TiSrGeO$_5$ (P2$_1$/c, no. 14) | DFT (PBEsol) | theoretical widest gap near the Fermi level 2.959 eV | theoretical gap between filled and empty levels 2.959 eV
Al$_2$Sc$_5$N$_7$ (C2/m, no. 12) | hybrid DFT (HSE06) | theoretical widest gap near the Fermi level 1.432 eV | theoretical gap between filled and empty levels 1.432 eV
2H-SiC (P63mc), N substituting for C, 1 in 18 | hybrid DFT (HSE06) | theoretical widest gap near the Fermi level 3.190 eV | theoretical gap between filled and empty levels 0.000 eV; vs lab value: undoped SiC (2H, P63mc): band gap 3.2 eV
Ti$_3$ZrO$_8$ (C222, no. 21) | DFT (r2SCAN) | theoretical widest gap near the Fermi level 2.601 eV | theoretical gap between filled and empty levels 2.601 eV
Si2N2O (Cmc21) | PBE+D3(BJ) | theoretical widest gap near the Fermi level 5.619 eV | theoretical gap between filled and empty levels 5.619 eV
BaH$_2$ (Fm$\bar{3}$m, no. 225), Sr$_\text{Ba}$ defect, site fraction 1/16 | rSCAN | theoretical widest gap near the Fermi level 1.303 eV | theoretical gap between filled and empty levels 1.303 eV
alpha-HfNCl, neutral Cl$_\text{N}$ defect, simulation box of 24 atoms | PBE+D3(BJ) | theoretical widest gap near the Fermi level 1.801 eV | theoretical gap between filled and empty levels 0.544 eV; vs lab value: undoped HfNCl (β, R-3m): band gap 3.5 eV (indirect, approximate)
β-GaAlO$_3$ (C2/m, no. 12) | HSEsol | theoretical widest gap near the Fermi level 4.855 eV | theoretical gap between filled and empty levels 4.855 eV; vs lab value: GaAlO3 (alloy, R-3c): band gap 6.45 eV (film, XPS energy-loss onset)
Al$_2$CS (R3m, no. 160), N$_\text{C}$ defect, site fraction 1/7 | mBJ | theoretical widest gap near the Fermi level 1.817 eV | theoretical gap between filled and empty levels 0.000 eV
TiPbO$_3$ (P$\bar{1}$, no. 2), Al$_\text{Pb}$ defect, site fraction 1/8 | DFT (PBEsol) | theoretical widest gap near the Fermi level 2.389 eV | theoretical gap between filled and empty levels 0.000 eV
LiCsSO$_4$ (P6$_3$, no. 173), neutral V$_\text{O}$ defect (5-fold site), simulation box of 28 atoms | PBE0@PBE | theoretical widest gap near the Fermi level 5.905 eV | theoretical gap between filled and empty levels 5.905 eV
GeSi$_5$ (I$\bar{4}$m2, no. 119) | GFN1-xTB (tight binding) | theoretical widest gap near the Fermi level 0.465 eV | theoretical gap between filled and empty levels 0.465 eV
AlGaPAs (R3m, no. 160) | HSE06@PBE | theoretical widest gap near the Fermi level 2.015 eV | theoretical gap between filled and empty levels 2.015 eV
Cu2AlGaO4 (P-3m1) | hybrid DFT (HSE06) | theoretical widest gap near the Fermi level 2.796 eV | theoretical gap between filled and empty levels 2.796 eV; vs lab value: CuAl0.5Ga0.5O2 (alloy, R-3m): band gap 2.84 eV (optical absorption)
SnSi5C6 (Cm), P substituting for C (site 4 of 6), 1 in 12 | rVV10 | theoretical widest gap near the Fermi level 1.758 eV | theoretical gap between filled and empty levels 0.000 eV
H4NF (P63mc), S substituting for N, 1 in 6 | WC (remark: doubtful) | theoretical widest gap near the Fermi level 5.562 eV | theoretical gap between filled and empty levels 0.000 eV